rhombohedral lanthanum orthochromite | SevenNet-0 (machine-learned potential) (remark: not the ground state) | mean atomic volume: 12 A^3/atom; vs experimental value: volume = 11.79 Å³/atom (diffraction)
ordered Hf0.5Ti0.5Se2 [Pc] | DFT (PBEsol) | E_f: -1.1 eV per atom